Experimentally, KV2O4(IO3)3 (Ima2) has a = 14.136, b = 10.201, c = 8.064 Å (293 K, diffraction, on the paper's own axes). Within rVV10, KV2O4(IO3)3 (Ima2) is found to have a unit-cell edge length a of 13.952 Å, a b of 10.333 Å and a lattice constant c of 8.005 Å.
Experiment gives Ag3VO4 (C2/c) a = 10.188, b = 4.975, c = 10.201 Å (single crystal, 153 K, single-crystal X-ray diffraction, on the paper's own axes). Within vdW-DF-cx, Ag3VO4 (silver vanadium oxide) (#15) is found to have a unit-cell edge length a of 9.800 Å, a b of 5.031 Å, a lattice constant c of 10.087 Å and an angle β between lattice vectors a and c of 114.95 deg.
Experiment gives Mn2SiO4 (Pnma) a = 10.6, b = 6.258, c = 4.903 Å (diffraction, on the paper's own axes). tephroite (Mn2SiO4) was studied in revPBE+D3 (remark: D3 may have made this false), where its unit-cell edge length a equals 10.461 Å, its b equals 6.255 Å and its lattice constant c equals 4.903 Å.
Experiment gives LiB3O5 (Pna21) a = 8.446, b = 7.375, c = 5.175 Å (223 K, diffraction, on the paper's own axes). LBO (LiB3O5) was studied in revPBE+D3, where its unit-cell edge length a equals 8.399 Å, its b equals 7.383 Å and its lattice constant c equals 5.213 Å.
When IrAl (Pm-3m) is measured, a = 2.983 Å (CsCl type). Within vdW-DF-cx, B2 IrAl (#221) is found to have a unit-cell edge length a of 2.996 Å.
Experimentally, K2AgVS4 (Fddd) has a = 5.807, b = 12.939, c = 22.296 Å (diffraction, on the paper's own axes). K2AgVS4 (Fddd) was studied in r2SCAN0, where its unit-cell edge length a equals 5.838 Å, its b equals 13.016 Å and its lattice constant c equals 22.190 Å.
As measured, NaSi3BO8 (P-1) has a = 7.839, b = 12.373, c = 6.807 Å (triclinic feldspar, B ordered in T1o, single crystal, 300 K, C-1 setting, single-crystal X-ray diffraction, on the paper's own axes). reedmergnerite (NaSi3BO8) was studied in PBE+D3, where its unit-cell edge length a equals 6.843 Å, its b equals 7.212 Å, its lattice constant c equals 7.467 Å, its α equals 115.52 deg, its angle β between lattice vectors a and c equals 100.68 deg and its lattice angle γ equals 106.81 deg.
In experiments on Li2ZrO3 (C2/c), a = 5.427, b = 9.031, c = 5.423 Å (powder X-ray diffraction, on the paper's own axes). monoclinic Li2ZrO3 was studied in r2SCAN+D4, where its unit-cell edge length a equals 5.345 Å, its b equals 9.021 Å, its lattice constant c equals 5.380 Å and its angle β between lattice vectors a and c equals 111.82 deg.
Experiment gives Ag (Fm-3m) a = 4.086 Å (fcc). Within BLYP, Ag (#225) is found to have a unit-cell edge length a of 4.256 Å.
As measured, LiNO3 (R-3c) has a = 4.692, c = 15.215 Å (single crystal, single-crystal X-ray diffraction). LiNO3 (R-3c) was studied in MS2, where its unit-cell edge length a equals 4.679 Å and its lattice constant c equals 15.034 Å.
Measurements on Ag7AsS6 (P213) find a = 10.475 Å (diffraction). Ag7AsS6 (P213) was studied in DFT-r2SCAN, where its unit-cell edge length a equals 10.510 Å.
As measured, Os2Si3 (Pbcn) has a = 11.094, b = 8.927, c = 5.551 Å (diffraction, on the paper's own axes). Os2Si3 (osmium silicide) (#60) was studied in vdW-DF3-opt2, where its unit-cell edge length a equals 11.204 Å, its b equals 9.001 Å and its lattice constant c equals 5.610 Å.
As measured, Mn15Si26 (I-42d) has a = 5.531 Å (298 K). higher manganese silicide Mn15Si26 was studied in rev-vdW-DF2, where its unit-cell edge length a equals 5.477 Å and its lattice constant c equals 64.970 Å.
Measurements on RuP4 (P-1) find a = 4.713 Å (diffraction, on the paper's own axes). Within DFT (LDA), beta-RuP4 (#2) is found to have a unit-cell edge length a of 4.674 Å, a b of 7.092 Å, a lattice constant c of 7.468 Å, an α of 111.21 deg, an angle β between lattice vectors a and c of 90.35 deg and a lattice angle γ of 100.43 deg.
Experiment gives Ba2HgS5 (Pnma) a = 12.19, b = 8.677, c = 8.371 Å (293 K, diffraction, on the paper's own axes). Ba2HgS5 (barium mercury sulfide) (#62) was studied in r2SCAN-L, where its unit-cell edge length a equals 12.227 Å, its b equals 8.708 Å and its lattice constant c equals 8.396 Å.
Experiment gives LaBr3 (P63/m) a = 7.965, c = 4.512 Å. hexagonal LaBr3 (P63/m) was studied in HSE06+D3, where its unit-cell edge length a equals 7.831 Å and its lattice constant c equals 4.484 Å.